DFT results

| crystal | symmetry | case | expt. | method | remark | result |
|---|---|---|---|---|---|---|
| La6Sn3S2 | I4/mmm | - | - | PBEsol | - | density of states within about 0.4 eV of the Fermi level 0.692 states/eV per atom |
| LaSb (lanthanum antimonide) | P4/mmm | - | LaSb (Fm-3m): formation enthalpy = -261.1 kJ/mol (300 K, direct-reaction isoperibol calorimetry) | r2SCAN | - | formation energy -1.21 eV per atom |
| Hf3ZrO8 | Cc | - | - | B3LYP | - | theoretical band gap 5.23 eV |
| NaCaSb (sodium calcium antimonide) | F-43m | - | - | PBEsol+D3 | - | theoretical smallest direct gap 2.126 eV |
| paramontroseite VO2 | Pnma | -0.8% biaxial strain in the (010) plane | VO2 (Pnma): a = 9.446 Å (quoted from Muller and Joubert, on the paper's own axes); unstrained VO2 (paramontroseite, orthorhombic, Pnma): density = 4 g/cm³ | r2SCAN | - | lattice constant a 9.207 Å; lattice constant b 2.839 Å; lattice constant c 4.769 Å; density 4.419 g/cm³; mean distance to the nearest neighbour 1.840 Å; shortest distance from O to its first shell of neighbours 1.826 Å |
| Ni3InSnS2 | R-3m | +1.5% biaxial strain in the (0001) plane | - | r2SCAN | - | strain normal to the (0001) plane -0.956 % |
| Cr2KO8RbSr | R3m | +4.5% biaxial strain in the (0001) plane | - | DD-PBE0 | - | theoretical smallest direct gap 6.320 eV |
| C2KO2Rb | Cmcm | +3% uniaxial strain along [010] | - | PBEsol+D3(BJ) | doubtful | hole mass (harmonic mean over directions) 2.741 m_e |